Simulation summary

1. PdNi3Pt2Si2 [Pm]: DFT (PBE) (remark: doubtful: it includes the strain energy of another functional's geometry) formation energy from the elements -0.4 eV atom⁻¹
2. GeSb2Se4 [R3m]: r2SCAN meta-GGA (remark: doubtful: it includes the strain energy of another functional's geometry) energy relative to the I-4m2 phase -74.69 meV per atom
3. Ba2Cu3O8Y [P4/mmm], -3% biaxial strain in the (001) plane, other dimensions held: r2SCAN meta-GGA (remark: doubtful) electronic DOS in a window of about ±0.4 eV centered on the Fermi energy 0.375 states/eV per atom
4. m-zirconium oxide: GLLB-SC (remark: doubtful) hole conductivity effective mass (directional harmonic mean) 3.968 m0
5. gamma-indium sulphide, -1% biaxial strain in the (0001) plane: PET-OMat-S+D3(BJ) (machine-learned potential) E_strain 1.944 meV per atom, average in-plane normal stress (+ tensile, − compressive) -1.423 GPa
6. AgCo [Pm-3m]: r2SCAN meta-GGA density of states at the Fermi level 1.138 states/eV per atom, average v_F 3.133 10⁵ m/s, spin polarization around the Fermi energy -71.69 %, largest on-site spin moment 2.032 Bohr magnetons
7. LaYAl2O6 [I-42m], +0.8% biaxial strain in the (001) plane: DFT (PBEsol) calculated lowest direct band-gap energy E_dir 3.676 eV
8. scandium mononitride [F-43m], on the lattice of InN: DFT (PBE) bulk modulus B 92 GPa; vs experimental value: ScN (Fm-3m): bulk modulus 221 GPa (powder, synchrotron XRD in a diamond anvil cell to 53.9 GPa)
9. CuGa2GeN4 [P-6m2]: DFT (PBEsol) electronic DOS in a window of about ±0.2 eV centered on the Fermi energy 0.144 states/eV per atom
10. ordered W0.5Mo0.5Se2, 2D sheet, +4% biaxial strain in its plane: Stillinger-Weber (force field) E_strain 41.84 meV per atom, mean in-plane stress (σ_xx + σ_yy)/2 (negative in compression) 4.904 N/m
11. ordered Ta0.5Nb0.5N [P-6m2]: DFT (PBE) atomic volume 11 Å^3/atom
12. Sc4Al3N7 [R-3m], +2% biaxial strain in the (0001) plane: DFT (PBEsol) CBM effective mass 0.34 m0
13. WC-type tantalum monocarbide: optB88-vdW atomic volume 12 Å^3/atom; vs experimental value: TaC (Fm-3m): volume 11.04 Å³/atom (diffraction)
14. HInO2 [Pmn21], -3.6% biaxial strain in the (001) plane: PBE0@PBE calculated lowest direct band-gap energy E_dir 4.148 eV; vs experimental value: HInO2 (Pmn21): optical gap 3.7 eV (at an unstated temperature, by diffuse reflectance, on a powder)
15. ordered Al0.6In0.4N [R-3m]: r2SCAN meta-GGA atomic volume 10 Å^3/atom
16. GeTe, sheet: rev-vdW-DF2 electron affinity 3.6 eV
17. In2MoO6 [P-31m]: PET-OMat-S (machine-learned potential) (remark: without LO-TO splitting) highest-frequency Γ mode without LO–TO splitting 734 cm-1
18. NbSi4Ti [Amm2]: PET-MAD-S 1.6 (machine-learned potential) lowest zone-centre optic mode frequency (negative when imaginary) 155.2 cm-1
19. ordered Ta0.4Nb0.6C [R-3m], +1% biaxial strain in the (0001) plane: DFT (PBE) ε_⊥ (normal to the (0001) plane) -0.713 %
20. CGe3Si3Sn [Pm], +1% biaxial strain in the (001) plane: GFN1-xTB (tight binding) electronic DOS in a window of about ±0.2 eV centered on the Fermi energy 0.234 states/eV per atom, E_strain 0.988 meV per atom, average in-plane normal stress (+ tensile, − compressive) 0.969 GPa
21. copper aluminum telluride [R-3m]: DFT (PBE) atomic volume 23 Å^3/atom
22. InGaP2 [P3m1]: PET-OMat-S (machine-learned potential) formation energy from the elements -0.3 eV atom⁻¹
23. In3Al5N8 [P3m1], +1.5% uniaxial strain along [0001]: DFT (PBEsol) lattice parameter a 3.248 Å, c-axis length 21.65 Å, ρ 4.964 g/cm³, nearest-neighbor distance averaged over all atoms 1.950 Å, distance from indium to the closest atom in its first coordination shell 2.084 Å, maximum distance from In to its first-shell neighbors 2.203 Å
24. Pb2AlTaO6 [P4/mmm]: DFT (PBEsol) hole conductivity effective mass (directional harmonic mean) 0.477 m0